First-principles data

| Formula | Space group | Theory | Volume per atom [Å³ per atom] | measured |
|---|---|---|---|---|
| Cu₂MoSe₄ (copper molybdenum selenide) | I4̄2m | rev-vdW-DF2 | 23.3 | - |
| Ti₆Sn₂C (titanium tin carbide) | Fm3̄m | DFT-r2SCAN | 16.3 | - |
| DySb₃S₆ | P2₁/m | r2SCAN+rVV10 | 24.3 | - |
| Rb₂Ge₂S₅ | C2/c | r2SCANh | 29.8 | - |
| L21 Cu₂MnAl | - | DFT-r2SCAN | 12.9 | volume 13.17 Å³/atom (diffraction) |
| Ni3Ti-type HfPd₃ | - | DFT-r2SCAN | 15.8 | volume 15.57 Å³/atom (diffraction) |
| Sr5Mg4In4 | I4/m | DFT-r2SCAN | 32.3 | - |
| PbBAsO5 | P31 | DFT-HSE06 | 12.9 | - |
| Ti₄GeN₃ | P6₃/mmc | DFT-PBEsol | 10.9 | - |
| CuTi₂O₂(PO₄)₂ | P2₁/c | r2SCAN+U | 11.8 | - |
| Ir₇B₃ (iridium boride) | P6₃mc | DFT-r2SCAN | 12.1 | - |
| Li₃V(PO₄)₂ | C2/m | r2SCAN+U | 9.6 | - |
| HfTi₃N₄ (hafnium titanium nitride) | Cmmm | DFT-PBEsol | 9.9 | - |
| TmMn6Ga2Sn4 | P6/mmm | DFT-r2SCAN | 18.0 | - |
| MgSiAsP | Cc | DFT-r2SCAN | 22.1 | - |
| Ba₂GaGe (barium gallium germanide) | Amm2 | DFT-r2SCAN | 34.3 | - |